Q: What does PBE0 give for perovskite RbMnF3 [Pm-3m, no. 221]?
A: The atomic volume is 15.4 Å³/atom.

Q: What does r²SCAN+rVV10 give for spinel CdCr2Se4 [Fd-3m, no. 227]?
A: The polycrystalline shear modulus G is 27.3 GPa, the E (polycrystalline average) is 73.3 GPa, the ν (polycrystalline) is 0.340, the second-order elastic constant C11 is 99.3 GPa, the second-order elastic constant C12 is 65.0 GPa and the second-order elastic constant C13 is 65.0 GPa.

Q: What does r²SCAN give for cubic Laves phase ZrCr2?
A: The atomic volume is 16.7 Å³/atom.
Experimentally, it has a volume of 15.65 Å³/atom (diffraction).

Task: estimate the BLYP result for tetragonal ThOS [P4/nmm, no. 129].
Answer: formation enthalpy -3.12 eV atom⁻¹

Q: What does r²SCAN give for pyrochlore La2Hf2O7 [Fd-3m, no. 227] (remark: the highest polar mode's)?
A: The TO phonon frequency at Γ is 495 cm-1.

Task: estimate the r²SCAN+D4 result for LiF (remark: without LO-TO splitting).
Answer: top zone-centre optical mode 325 cm-1
In experiments on LiF (Fm-3m), the highest zone-centre phonon is 305.2 cm⁻¹.

Task: estimate the RPBE result for rock-salt CsF [Fm-3m, no. 225].
Answer: second-order elastic constant C33 25.1 GPa, second-order elastic constant C44 7.9 GPa and second-order elastic constant C66 7.9 GPa
When it is measured, the C44 is 8 GPa (rocksalt, 298 K, room-temperature data).

Q: What does RPBE give for orthorhombic LuCoC2 [Amm2, no. 38]?
A: The magnetic moment is 0.00 μB/atom.

Task: estimate the r²SCAN result for Nd3Te4 [I-43d].
Answer: lattice parameter a 9.565 Å
In experiments on it, a = 9.43 Å (Th3P4 type).

Q: What does HISS give for hexagonal K3SmGa3B12S12I [P6_322, no. 182] (on the r2SCAN structure) (remark: 4f levels left out)?
A: The calculated band gap is 3.89 eV.
Experiment gives it an optical gap of 2.35 eV (diffuse reflectance).

Q: What does HSE06+D3 give for monoclinic NaB3O5 [P2_1/c, no. 14]?
A: The atomic volume is 10.9 Å³/atom.
In experiments on NaB3O5 (P21/c), the volume is 11.12 Å³/atom (diffraction).

Q: What does optB86b-vdW give for rock-salt LiH?
A: The longitudinal wave velocity vl is 10.6 km/s, the shear-wave speed is 7.25 km/s and the θD is 1168 K.
In the lab, it shows a longitudinal speed of sound of 10.15 km/s (polycrystal, 298 K, 7Li isotope, Voigt average of single-crystal constants, ultrasound), a transverse speed of sound of 7.18 km/s (polycrystal, 298 K, 6Li isotope, ultrasound) and a Debye temperature of 1190 K (calorimetric, 7LiH, low-temperature value).

Q: What does r²SCAN give for Heusler Ru2MnGe?
A: The lattice parameter a is 5.972 Å.
As measured, it has a = 5.985 Å (powder).

Task: estimate the BLYP result for Heusler Rh2CuSn [Fm-3m].
Answer: atomic volume 15.9 Å³/atom
In the lab, it shows a volume of 14.51 Å³/atom (diffraction).

Q: What does optB88-vdW give for orthorhombic BaZnF4 [Cmc2_1, no. 36]?
A: The lattice parameter a is 4.248 Å, the b lattice parameter is 14.528 Å and the lattice parameter c is 5.836 Å.
When it is measured, a = 4.184, b = 14.496, c = 5.825 Å (113 K, diffraction, on the paper's own axes).

Task: estimate the BLYP result for orthorhombic K4Nb2S11 [Pca2_1, no. 29].
Answer: lattice parameter a 13.912 Å, b lattice parameter 7.712 Å and lattice parameter c 19.057 Å
Measurements on K4Nb2S11 (Pca21) find a = 13.107, b = 7.471, c = 17.966 Å (293 K, diffraction, on the paper's own axes).

Task: estimate the r²SCAN result for fcc Pb.
Answer: B0 45 GPa
In experiments on it, the bulk modulus is 45.8 GPa (cast).

Q: What does LC-ωPBE give for monoclinic K2Sn2S5 [C2/c, no. 15] (on the r2SCAN+rVV10 structure)?
A: The calculated direct band gap is 7.26 eV.

Q: What does HSE give for Heusler Co2VGa?
A: The atomic volume is 12.4 Å³/atom.
When it is measured, the volume is 12.08 Å³/atom (diffraction).

Task: estimate the HSEsol result for BaSm2CuO5 [Pnma] (remark: in its own antiferromagnetic order; 4f moments left out).
Answer: magnetic moment 0.00 μB/atom

Q: What does mTASK give for orthorhombic CsDyZnTe3 [Cmcm, no. 63] (on the r2SCAN+rVV10 structure) (remark: 4f levels left out)?
A: The calculated band gap is 2.62 eV.
Experiment gives it a band gap of 2.12 eV (orthorhombic, approximate).

Task: estimate the r²SCANh result for tetragonal Gd2CuO4 [I4/mmm, no. 139].
Answer: calculated direct band gap 2.35 eV

Q: What does r²SCAN give for hexagonal CeNi2Al3 [P6/mmm, no. 191]?
A: The formation enthalpy is -0.61 eV atom⁻¹.

Task: estimate the BEEF-vdW result for YAG (Y3Al5O12).
Answer: polycrystalline shear modulus G 104 GPa, E (polycrystalline average) 259 GPa, ν (polycrystalline) 0.243, second-order elastic constant C11 301 GPa, second-order elastic constant C12 100 GPa and second-order elastic constant C13 100 GPa
Measurements on it find a shear modulus of 114 GPa (garnet), a Young's modulus of 290 GPa (garnet, ceramic), a Poisson's ratio of 0.252, a C11 of 333 GPa (cubic) and a C12 of 111.2 GPa (295 K).

Q: What does SCAN give for tetragonal IrO2 [P4_2/mnm, no. 136]?
A: The formation enthalpy is -0.97 eV atom⁻¹.
Measurements on it find a formation enthalpy of -242 kJ/mol.

Task: estimate the r²SCANh result for rhombohedral VCl3 [R-3, no. 148] (remark: in its own antiferromagnetic order).
Answer: magnetic moment 0.00 μB/atom

Task: estimate the r²SCAN0 result for rock-salt CsH [Fm-3m].
Answer: calculated direct band gap 4.13 eV
When it is measured, the band gap is 4.4 eV (at zero pressure).

Q: What does GGA-PBEsol give for orthorhombic Eu3In2P4 [Pnnm, no. 58]?
A: The lattice parameter a is 6.370 Å, the b lattice parameter is 15.712 Å and the lattice parameter c is 4.239 Å.
In the lab, Eu3In2P4 (Pnnm) shows a = 6.699, b = 16.097, c = 4.271 Å (90 K, diffraction, on the paper's own axes).

Task: estimate the GGA-PBE result for rhombohedral BiSbTeSe2 [R3m, no. 160].
Answer: lattice parameter a 4.217 Å and lattice parameter c 31.277 Å
When it is measured, a = 4.16, c = 29.41 Å (powder XRD of crushed crystals).

Q: What does B3LYP give for Yb-211 (BaYb2CuO5)?
A: The atomic volume is 13.7 Å³/atom.
In the lab, it shows a volume of 13.28 Å³/atom (diffraction).

Task: estimate the HSEsol result for hexagonal Bi2Ge3O9 [P6_3/m, no. 176].
Answer: calculated direct band gap 4.56 eV

Task: estimate the r²SCAN+rVV10 result for orthorhombic EuGa2Se4 [Fddd, no. 70].
Answer: calculated direct band gap 0.28 eV